Simulation summary

Co2Fe3Ni (100) surface [Cmmm], 7.6 Å slab | PBE (remark: doubtful: it includes the strain energy of another functional's geometry) | surface energy: 2.55 J/m²
orthorhombic Ca2Sn (001) surface, 14.4 Å slab | PBE | surface energy: 0.95 J/m²
AlGa3Sc2 [R-3m] | PBEsol | energy of formation: -0.57 eV per atom
Ga2CO [Cm] | PBE+D3(BJ) | lattice constant a: 5.735 Å | lattice constant b: 3.308 Å | lattice constant c: 5.630 Å | density: 5.536 g/cm³ | mean distance to the nearest neighbour: 1.974 Å | mean distance from Ga to its 4 nearest neighbours: 2.018 Å
AsNbSi [P4/nmm] | PBE | density of states within about 0.4 eV of the Fermi level: 0.230 states/eV per atom
Cs2S3 (100) surface [Cmc21], 11.4 Å slab | LDA | ionization potential: 4.30 eV
Cd5S3Te2 [I-4m2] | PBE | lattice constant a: 4.409 Å | lattice constant c: 30.69 Å | density: 5.084 g/cm³ | mean distance to the nearest neighbour: 2.667 Å | shortest distance between two atoms: 2.595 Å
HfSSe [C2/m], sheet, 5 layers | PET-OMat-S+D3(BJ) (machine-learned potential) | cleavage energy: 0.42 J/m²
Mo2SSeTe2 [P3m1], neutral Mo-on-Te antisite (site 1 of 2), 24-atom cell | rev-vdW-DF2 | net spin moment of the cell: 2 μB | largest spin moment on one atom: 1.365 μB
AlGa3O6 [R3] | PW91 | theoretical widest gap near the Fermi level: 2.923 eV | theoretical gap between filled and empty levels: 2.923 eV [measured: Al0.5Ga1.5O3 (alloy, monoclinic beta, C2/m): band gap = 5.15 eV (film, XPS energy loss onset)]
GaSbTi (100) surface [Fdd2], 3.9 Å slab | PET-OMat-S (machine-learned potential) | surface energy: 0.97 J/m²
monoclinic Cl3Cr, ultrathin sheet, 1L nanosheet | LDA | electron affinity: 4.79 eV
Hf4TiC5 [C2/m], (100) surface, 9.3 Å film | PBEsol | surface energy: 4.30 J/m²
delta-CsPbI3 [Pnma] | PET-MAD-S 1.6 (machine-learned potential) | volume: 46.1 Å³ per atom [measured: volume = 44.51 Å³/atom (295 K, diffraction)]
As3Mg2Sn2 (11-20) surface [R3m], 6.1 Å slab | PBE | mean distance to the nearest neighbour: 2.672 Å | distance between the film's outermost nuclei: 4.408 Å | shortest distance between two atoms: 2.555 Å
BrKO3 (11-20) surface [R3m], 15.1 Å slab | HSE06 | ionization potential: 7.36 eV
GeSiC2 [P-4m2], neutral Ge-on-Si antisite, 32-atom cell | HSE06 | theoretical widest gap near the Fermi level: 2.353 eV | theoretical gap between filled and empty levels: 2.353 eV
Ge5Si (100) surface [I-4m2], d_slab = 6.1 Å, hydrogen termination | LDA | electron affinity: 3.46 eV
O6Pb2TaZr [P4/mmm], N-for-O substitution (next to 2 Ta), 4.17% N-doped | r2SCAN | density of states within about 0.4 eV of the Fermi level: 0.346 states/eV per atom
LaOS (110) surface [Cmce], 8.0 Å slab | PBEsol | surface energy: 0.97 J/m²
ferroelectric LiNbO3 (11-20) surface [R3c], 5.2 Å slab | HSE06@PBE | electron affinity: 2.07 eV [measured: LiNbO3 (R3c): electron affinity = 1.5 eV]
Al5NP4 (100) surface [Imm2], 5.6 Å slab | PBE | surface energy: 0.90 J/m²
PdS3Se3Ta2 [Cm], ultrathin sheet, 1L nanosheet | r2SCAN (remark: doubtful) | work function: 5.38 eV
AsB2InP2 [I-4m2], Te-for-P substitution, 1/10 substitution | PBEsol | density of states within about 0.4 eV of the Fermi level: 0.150 states/eV per atom